First-principles data

compound, space group, theory, enthalpy of formation [eV per atom], experimental value
K2Ti2Sb2O, I4/mmm, r²SCAN, -1.23, -
NbOBr2, C2, HSE06+D3, -1.64, -
BNI, Cmc21, rev-vdW-DF2, -0.88, -
Cu2Fe(CN)4, C2/m, r²SCAN, 0.32, -
K2P4O11, C2, r²SCAN, -2.31, -
K2Cu8S7, Imm2, r²SCAN, -0.49, -
Ca2CoFeO6, P-1, HSE06, -1.90, -
Ca2NBr, R-3m, r2SCAN+rVV10, -1.68, -
LaY2B6, P6/mmm, r²SCAN, -0.51, -
Be2B2O5, Aea2, r²SCAN, -2.69, -
Pt4Sn6Sb3Te3, R3, r²SCAN, -0.42, -
La2Co2I, P63/mmc, r²SCAN, -0.61, -
B2SeS2, P21/m, r²SCAN, -0.37, -
NaSc2O4H, P-3m1, r²SCAN, -2.93, -
CeNi2B2, I4/mmm, r²SCAN, -0.40, -
NaTbO2, C2, r²SCAN, -3.05, -
half-Heusler PrPtBi, -, r²SCAN, -1.14, -
P3N5H4Br6, P1, r2SCAN+D4, -0.37, -
LaPO4, I41/a, r²SCAN, -3.24, "LaPO4 (P21/c): formation enthalpy -1994 kJ/mol (powder, 298 K, oxide melt solution calorimetry)"
LaPd2Al3, P6/mmm, GGA-PBE, -0.84, -
Cu4Au2O7, C2, r2SCANh, -0.50, -
In2AlHTe4, Cm, r²SCAN, -0.38, -
TaSeS, P-3m1, r2SCAN+rVV10, -1.07, -
MnTiCl5, P2/c, r2SCAN+U, -1.78, -